Task: estimate the PET-MAD, harmonic, on a structure that the potential relaxed and DFT didn't result for Ti₃GeC₂ (P6₃/mmc, No. 194) (remark: without LO-TO splitting).
Answer: maximum zone-center phonon frequency (no LO-TO splitting) 631 cm⁻¹
When Ti3GeC2 (P63/mmc) is measured, the highest zone-centre phonon is 664 cm⁻¹ (highest Raman-active mode, A1g, Raman spectroscopy).

Q: What does PET-OMAD, harmonic, on a structure that the potential relaxed and DFT didn't give for Ge (remark: without LO-TO splitting)?
A: The maximum zone-center phonon frequency (no LO-TO splitting) is 284 cm⁻¹.
Experimentally, it has a highest zone-centre phonon of 300.5 cm⁻¹ (diamond cubic, 300 K, micro-Raman spectroscopy).

Task: estimate the BLYP result for chalcopyrite ZnSnP₂ (I4̄2d, No. 122) (remark: without LO-TO splitting).
Answer: maximum zone-center phonon frequency (no LO-TO splitting) 316 cm⁻¹

Q: What does vdW-DF-cx give for Ta₂AlC MAX phase (remark: without LO-TO splitting)?
A: The maximum zone-center phonon frequency (no LO-TO splitting) is 677 cm⁻¹.

Q: What does MS2 give for B1 CaS (remark: without LO-TO splitting)?
A: The maximum zone-center phonon frequency (no LO-TO splitting) is 230 cm⁻¹.
Measurements on it find a highest zone-centre phonon of 229 cm⁻¹ (single crystal, infrared reflection).

Q: What does DFT-PBE give for EuPd₂Si₂ (I4/mmm, No. 139) (remark: without LO-TO splitting)?
A: The maximum zone-center phonon frequency (no LO-TO splitting) is 354 cm⁻¹.
As measured, EuPd2Si2 (I4/mmm) has a highest zone-centre phonon of 339 cm⁻¹ (tetragonal ThCr2Si2-type, single crystal, 300 K, Raman scattering).

Q: What does RPBE give for rock-salt EuS (Fm-3m) (remark: without LO-TO splitting)?
A: The maximum zone-center phonon frequency (no LO-TO splitting) is 175 cm⁻¹.
As measured, it has a zone-centre TO phonon of 178 cm⁻¹ (300 K).

Task: estimate the OFR2 result for Nb₂CAs MAX phase (remark: without LO-TO splitting).
Answer: maximum zone-center phonon frequency (no LO-TO splitting) 605 cm⁻¹

Q: What does r2SCANh give for hcp Mg (P63/mmc) (remark: without LO-TO splitting)?
A: The maximum zone-center phonon frequency (no LO-TO splitting) is 274 cm⁻¹.
In the lab, it shows a highest zone-centre phonon of 7.23 THz (hcp, 290 K, Γ3+ mode, from force-constant fit to measured phonon data).

Q: What does SCAN give for GaAs (remark: without LO-TO splitting)?
A: The maximum zone-center phonon frequency (no LO-TO splitting) is 267 cm⁻¹.
When it is measured, the highest zone-centre phonon is 269 cm⁻¹ (far-infrared ellipsometry).

Q: What does HSE06+D3 give for rock-salt LiH (remark: without LO-TO splitting)?
A: The maximum zone-center phonon frequency (no LO-TO splitting) is 717 cm⁻¹.
Experimentally, LiH (Fm-3m) has a highest zone-centre phonon of 592.4 cm⁻¹.

Task: estimate the revPBE+D3 result for pretulite (ScPO₄) (remark: without LO-TO splitting).
Answer: maximum zone-center phonon frequency (no LO-TO splitting) 1053 cm⁻¹

Task: estimate the DFT (LDA) result for Li₂GeO₃ (Cmc2₁, No. 36) (remark: without LO-TO splitting).
Answer: maximum zone-center phonon frequency (no LO-TO splitting) 806 cm⁻¹

Task: estimate the revPBE+D3 result for Ti₃AlC₂ (P6₃/mmc, No. 194) (remark: without LO-TO splitting).
Answer: maximum zone-center phonon frequency (no LO-TO splitting) 691 cm⁻¹
Experimentally, it has a highest zone-centre phonon of 663 cm⁻¹ (by Raman scattering).

Task: estimate the MS2 result for BiCu₃S₃ (P2₁2₁2₁, No. 19) (remark: it relaxed far from the starting structure; without LO-TO splitting).
Answer: maximum zone-center phonon frequency (no LO-TO splitting) 351 cm⁻¹
Measurements on BiCu3S3 (P212121) find a highest zone-centre phonon of 331 cm⁻¹ (film, Raman).

Q: What does PBE+D3 give for AlSb (remark: without LO-TO splitting)?
A: The maximum zone-center phonon frequency (no LO-TO splitting) is 316 cm⁻¹.
Experimentally, it has a highest zone-centre phonon of 319 cm⁻¹ (infrared reststrahlen reflectivity).

Q: What does SCAN give for orthorhombic Cs₂SO₄ (remark: without LO-TO splitting)?
A: The maximum zone-center phonon frequency (no LO-TO splitting) is 1138 cm⁻¹.

Q: What does HSE06+D3 give for ZnCr2O4 (Fd-3m) (remark: without LO-TO splitting)?
A: The maximum zone-center phonon frequency (no LO-TO splitting) is 717 cm⁻¹.
Measurements on it find a highest zone-centre phonon of 684 cm⁻¹ (cubic normal spinel, powder, 300 K, Raman).

Task: estimate the LAK result for spinel LiTi₂O₄ (remark: without LO-TO splitting).
Answer: maximum zone-center phonon frequency (no LO-TO splitting) 642 cm⁻¹
Experimentally, LiTi2O4 (Fd-3m) has a highest zone-centre phonon of 625 cm⁻¹ (at 294 K, by Raman scattering, on a single-crystalline film).

Task: estimate the PBE0 result for cubic SiP₂O₇ (Pa3̄, No. 205) (remark: without LO-TO splitting).
Answer: maximum zone-center phonon frequency (no LO-TO splitting) 1378 cm⁻¹
In the lab, it shows a highest zone-centre phonon of 1234 cm⁻¹ (cubic, polycrystal, Ag mode, Raman spectroscopy).

Task: estimate the hybrid DFT (HSE06) result for SbSeI (Pnma) (remark: without LO-TO splitting).
Answer: maximum zone-center phonon frequency (no LO-TO splitting) 231 cm⁻¹
When SbSeI (Pnma) is measured, the highest zone-centre phonon is 206 cm⁻¹ (film, Raman scattering).

Task: estimate the PBE0 result for β-MnS (remark: without LO-TO splitting).
Answer: maximum zone-center phonon frequency (no LO-TO splitting) 279 cm⁻¹
When MnS (rock salt, Fm-3m) is measured, the highest zone-centre phonon is 185 cm⁻¹ (infrared reflectance).

Task: estimate the r2SCAN+rVV10 result for schafarzikite (FeSb₂O₄) (remark: without LO-TO splitting).
Answer: maximum zone-center phonon frequency (no LO-TO splitting) 700 cm⁻¹
Measurements on it find a highest zone-centre phonon of 709 cm⁻¹ (polarised Raman).

Task: estimate the r2SCAN, harmonic result for NdVO4 (I41/amd) (remark: without LO-TO splitting).
Answer: maximum zone-center phonon frequency (no LO-TO splitting) 898 cm⁻¹
As measured, NdVO4 (I41/amd) has a highest zone-centre phonon of 871 cm⁻¹ (zircon, single crystal, 298 K, A1g, highest Raman-active mode).